Computed values

[HSE06] Ge2SbBiSe5, 2D sheet, 2L, θ = 180°, Se aligned over a deeper Se atom: theoretical electronic band gap = 0.71 eV
[PBE] Sc2Ag4MgAl (space group P4/mmm), superlattice period 1 + 1 (remark: doubtful: it includes the strain energy of another functional's geometry): E_form = -0.31 eV/atom
[PBEsol+D3(BJ)] GaP: hole effective mass (harmonic mean over directions) = 0.209 mₑ; vs observed: hole mass = 0.5 m_e (298 K)
[GW (G0W0@PBE)] 3R-MoSe2 (space group R3m): theoretical electronic band gap = 1.03 eV; vs observed: MoSe2 (R3m): optical gap = 1.54 eV (nanostructure, 1 layer, photoluminescence)
[PET-MAD-S 1.6 (machine-learned potential)] Ta2Mo2CN (space group P2/m): compression modulus = 262 GPa
[r2SCAN] AlAg (space group Pmma), superlattice period 3 + 3: mean Al–neighbor distance (12 nearest neighbors) = 2.839 Å
[MACE-MPA-0+D3(BJ) (machine-learned potential)] NaLiTaNbO6 (space group R3), 2 + 2 superlattice: cell volume per atom = 11.5 Å³ per atom
[PET-OMat-S+D3(BJ) (machine-learned potential)] InGaSTe, sheet: E_form = -0.37 eV/atom
[PBE+D3(BJ)] Ge4S4Se3Te (space group P3m1): cell volume per atom = 21.1 Å³ per atom
[r2SCAN+D3(BJ)] BiSbSTe2, sheet (remark: doubtful): electron affinity (EA) = 4.88 eV
[LDA] MoSeTe, 2D sheet, parallel-stacked bilayer with Te in the hollow position: theoretical minimum direct band gap = 0.815 eV
[PBE] Ba2AgAuBi2 (space group P-6m2), superlattice period 1 + 1: elastic-constant Debye temperature T_D = 166.4 K
[r2SCAN] BaSnAsI (space group Pmm2) (remark: doubtful: the gap is so narrow that the bands may be crossed or inverted): theoretical electronic band gap = 0.10 eV
[HSE06@PBE] Cd3ZnTeSSe2 (space group Pm), 3 + 3 superlattice (remark: doubtful: the cells may differ in a second way, such as a distortion that only some of them made, so their differences needn't come from the stated change): theoretical electronic band gap = 1.22 eV
[PBEsol] WTe2, 2D sheet, bilayer, parallel stacking, Te over Te: theoretical minimum direct band gap = 1.105 eV
[SevenNet-l3i5 (machine-learned potential)] TaNbW2Mo2 (space group Aem2), superlattice period 2 + 2: Voigt–Reuss–Hill shear modulus = 56.77 GPa, polycrystalline Young's modulus (Hill) = 158.4 GPa
[PBE0] CaMgCd2Cl8 (space group P2/m), superlattice period 1 + 1: theoretical electronic band gap = 5.83 eV
[MACE-MPA-0 (machine-learned potential)] SrBaHfZrO6 (space group P4/mmm), superlattice period 2 + 2: cell volume per atom = 14.8 Å³ per atom
[vdW-DF-cx] NbWSe2S2 (space group P-6m2), superlattice period 2 + 2: cell volume per atom = 19.5 Å³ per atom
[PBE] HfTiBC (space group Pc), superlattice period 2 + 2: density of electronic states g(E) within roughly 0.4 eV on either side of the Fermi level = 0.309 states/eV per atom
[r2SCAN+D3(BJ)] TiMoSSe2Te (space group Pm), superlattice period 1 + 1: D_calc = 5.861 g/cm3, ⟨d_NN⟩ = 2.525 Å, unit-cell parameter a = 5.910 Å, b = 3.369 Å, lattice parameter c = 13.13 Å, conventional unit cell angle β = 90.03 °
[r2SCAN0] Ge4S2TeSe (space group Pm), superlattice period 1 + 1: theoretical electronic band gap = 1.09 eV
[PBE] K2SeBr3Cl3 (space group R-3m), superlattice period 2 + 2 (remark: doubtful): CBM effective mass = 0.52 mₑ
[AM05] Bi2ScFeO6 (space group R3), superlattice period 1 + 1: highest spin moment of any atom = 3.931 μB